Computed values

formula & space group & system & theory & result & observed \\
\hline
mercurous iodide & No. 139 & biaxially strained by -1% in the (001) plane & mBJ & theoretical bandgap energy 2.16 eV & HgI (I4/mmm): band gap 2.37 eV (at 300 K, by optical absorption, on a single crystal) \\
K2TaNbO6 & R3m & - & r2SCAN & density ρ 5.792 g cm⁻³; avg. NN distance r$_{NN}$ 2.091 Å; cell parameter a 5.660 Å; lattice constant c 13.89 Å; average distance from the K site to its 6 nearest neighbors 2.802 Å & - \\
silver thallium titanium sulfide Ag$_{3}$TlTiS$_{4}$ & No. 215 & - & HSE06 & B$_{0}$ 34 GPa & - \\
NaBiTi2O6 & R3 & - & PBEsol+U & atomic volume 11.8 Å^3/atom & - \\